compound & space group & system & measured & method & calculated band gap [eV] \\
\hline
hexagonal LiO & - & +1.5% shear strain between [0001] and [11-20] & unstrained LiO (P63/mmc): optical gap 3.0 eV (powder, 295 K, UV/Vis diffuse reflectance) & PBE0 & 5.12 \\
Ru & R$\bar{3}$m, No. 166 & - & Ru (phase not stated): band gap 0 eV (a metal, no gap) & rMGGAC & 0.00 \\
Ba1 F1 Ni1 P1 & P4/nmm, No. 129 & -0.8% biaxial strain in the (001) plane & - & HSE06 & 0.00 \\
Nb1 Ru2 Ta2 W1 & Cmmm, No. 65 & at 10 GPa & - & r2SCAN & 0.00 \\
NbMoS4 & Amm2 & - & - & rVV10 & 0.00 \\
Ag2 Ga2 S1 Te3 & P3m1, No. 156 & - & - & HSE06+D3(BJ) & 0.00 \\
Bi4 Gd4 Pd3 Pt1 & P$\bar{4}$3m, No. 215 & - & - & HSE06 & 0.00 \\
Cd1 Cu2 In2 Se5 & Cm, No. 8 & - & - & optB86b-vdW & 0.00 \\